Calculated properties

With r²SCAN+U, we obtain for BaCuFeO3 (Cmce) a cell volume per atom of 17 Å³/atom.
Calculations on monoclinic MgB2C3 (No. 15) with DFT (r2SCAN) yield a net magnetic moment μ of 0.0 μB per atom.
Calculations on Rb2Cr2Te2S (P2/m) with hybrid DFT (HSE06) yield a calculated bandgap of 1.6 eV.
With DFT (r2SCAN), we obtain for tetragonal FeNi4 (No. 87) a formation energy of -0.1 eV per atom.
Calculations on the (100) surface plane of tetragonal Ni3CoO4 (No. 139) with DFT (r2SCAN) yield an ionisation energy of 4.1 eV.
Calculations on monoclinic RhF2 (No. 14) with UppASD on a fit to orders in HSE06 yield a T_N used for spin dynamics of 35 K.
With r²SCAN+rVV10, we obtain for triclinic NbPTe3Se (No. 2) a density ρ of 6.02 g/cm3, an energy above the convex hull of competing phases of 112 meV atom⁻¹, an E_coh of 3.76 eV per atom and a density of states at the Fermi level of 0.28 per eV per atom.
Calculations on SrLa2MnO6 (P21/m) with r²SCAN+U yield a formation energy of -3.1 eV per atom.
With hybrid DFT (HSE06), we obtain for rhombohedral Ge6As2Te9 (No. 160) a calculated bandgap of 0.0 eV.
Calculations on hexagonal Sr4CoPd3As4 (No. 194) with DFT (PBEsol) yield a shear modulus μ of 32 GPa and an elastic modulus of 84 GPa.
Calculations on V2MoO8 (P21/m) with r²SCAN+rVV10 yield a cell volume per atom of 13 Å³/atom. In experiments on V2MoO8 (Cmm2), the volume is 13.18 Å³/atom (diffraction).
Calculations on delafossite CuCoO2 (R-3m) with the RPA on formation and cohesion (on r²SCAN's orbitals) yield a cohesive energy E_coh from ACFDT-RPA of 4.15 eV per atom.